{"formula": "Fe3Ge", "sg": "Fm-3m", "xc": "rVV10", "D(E) averaged from about 0.4 eV below to about 0.4 eV above EF [states/eV per atom]": 0.933, "degree of spin polarisation around EF [%]": -5.61, "maximum spin magnetic moment on a single atom [μ_B]": 2.518, "measured": "Fe3Ge (Pm-3m): ordered moment 2.2 μB (for Fe, magnetization and Mossbauer spectroscopy)"}
{"formula": "MgYPd (001)", "sg": "Pnma", "case": "4.3 Å film", "xc": "r2SCAN", "remark": "doubtful", "D(E) averaged from about 0.2 eV below to about 0.2 eV above EF [states/eV per atom]": 0.467}
{"formula": "ScRhAu₂", "sg": "I4̄m2", "case": "Pd-for-Au substitution (site 2 of 2), 1 in 16", "xc": "HSE06", "D(E) averaged from about 0.4 eV below to about 0.4 eV above EF [states/eV per atom]": 0.341}
{"formula": "Co₃NiSi₈", "sg": "P4/mmm", "case": "Fe-for-Co substitution (site 1 of 2), 1 in 12", "xc": "LDA", "remark": "doubtful: it includes the strain energy of another functional's geometry", "ΔE_sub [eV]": 0.43}
{"formula": "SrMgCu₂Si₂", "sg": "P3̄m1", "xc": "HISS", "D(E) averaged from about 0.4 eV below to about 0.4 eV above EF [states/eV per atom]": 0.327}
{"formula": "Fe₂Pt₄Ni₃", "sg": "C2/m", "case": "neutral antisite Fe on the Ni sublattice (next to 4 Fe and 8 Pt), 36-atom cell, from the pure elements", "xc": "MACE-MPA-0 (machine-learned potential)", "defect formation energy [eV]": 0.01}
{"formula": "Sc₄SnSe₂S", "sg": "Imma", "xc": "r2SCAN", "crystallographic density Dx [g/cm3]": 4.810, "average nearest-neighbor distance ⟨dNN⟩ [Å]": 2.743, "lattice parameter a [Å]": 7.759, "unit-cell edge length b [Å]": 11.07, "lattice constant c [Å]": 7.855, "average distance from Se to its 6 nearest neighbors [Å]": 2.744}
{"formula": "MnAl (manganese aluminum)", "sg": "P4/mmm", "case": "Ga-for-Al substitution, 25% Ga", "xc": "r2SCAN", "D(E) averaged from about 0.4 eV below to about 0.4 eV above EF [states/eV per atom]": 0.467, "degree of spin polarisation around EF [%]": -41.48, "net spin magnetisation per cell [μ_B]": 10.11, "maximum spin magnetic moment on a single atom [μ_B]": 2.598}
{"formula": "SrNiIn₄ (110)", "sg": "Cmcm", "case": "12.9 Å film", "xc": "PBEsol", "vacuum work function [eV]": 3.51}
{"formula": "VPd₂Cu", "case": "slab model of the (110) surface, about 8 Å thick, with Au for the outermost Cu", "xc": "SG4", "D(E) averaged from about 0.2 eV below to about 0.2 eV above EF [states/eV per atom]": 0.877}
{"formula": "Ru2RhCo3Al6", "sg": "P1", "case": "Ga substituting for Co (site 1 of 3), 1 in 9", "xc": "r2SCAN", "remark": "doubtful", "degree of spin polarisation around EF [%]": 5.59, "net spin magnetisation per cell [μ_B]": 1.495, "maximum spin magnetic moment on a single atom [μ_B]": 0.900}
{"formula": "WCl₃Br", "sg": "C2/m", "case": "I-for-Cl substitution (2-fold site), 16.7% I", "xc": "evGW0@r²SCAN", "calculated electronic gap between occupied and empty levels [eV]": 1.309}
{"formula": "Sr₂Au₃Sn₄Ge", "sg": "P4̄m2", "case": "neutral Au self-interstitial, 30-atom cell", "xc": "TASK", "D(E) averaged from about 0.4 eV below to about 0.4 eV above EF [states/eV per atom]": 0.286}
{"formula": "KAuCl₄ (potassium tetrachloroaurate(III))", "sg": "P2₁/c", "case": "(001) surface plane, 18.1 Å film", "xc": "r²SCAN-L", "remark": "doubtful: it includes the strain energy of another functional's geometry", "surface energy γ [J/m²]": 0.14}
{"formula": "Ba₂La₂SiGe₃", "sg": "Cm", "xc": "HSE06", "volume [Å^3/atom]": 29.9}
{"formula": "Bi₂Sb₄SeTe₈", "sg": "Cm", "case": "2D slab, 1 layer", "xc": "HSE06+D3", "calculated Eg [eV]": 1.14}
{"formula": "CuSn₄", "sg": "P4/nbm", "xc": "N12", "remark": "doubtful: it includes the strain energy of another functional's geometry", "E_f [eV atom⁻¹]": -0.09}
{"formula": "LaIr₃Ni₂", "sg": "P6/mmm", "case": "neutral antisite Ir on the Ni sublattice, 36-atom cell", "xc": "HSE06", "D(E) averaged from about 0.4 eV below to about 0.4 eV above EF [states/eV per atom]": 0.588}
{"formula": "NbW₃Mo₈", "sg": "Cmmm", "xc": "PBEsol", "D(E) averaged from about 0.4 eV below to about 0.4 eV above EF [states/eV per atom]": 0.569}
{"formula": "ZrFe₄P₂", "sg": "P4₂/mnm", "xc": "r2SCAN", "lattice parameter a [Å]": 7.024, "lattice constant c [Å]": 3.633}
{"formula": "Ag3InTiSe4", "sg": "P-43m", "xc": "rMS-RPBEl", "electron effective mass [m_0]": 1.28}
{"formula": "KGeVCl6", "sg": "P312", "xc": "HSE06", "calculated Eg [eV]": 2.16}
{"formula": "Ca2MgRh2", "sg": "C2/m", "xc": "MACE-MPA-0 (machine-learned potential)", "incompressibility [GPa]": 59}
{"formula": "Cr₃Rh₄", "sg": "C2/m", "xc": "AM05", "remark": "doubtful: it includes the strain energy of another functional's geometry", "E_f [eV atom⁻¹]": -0.01}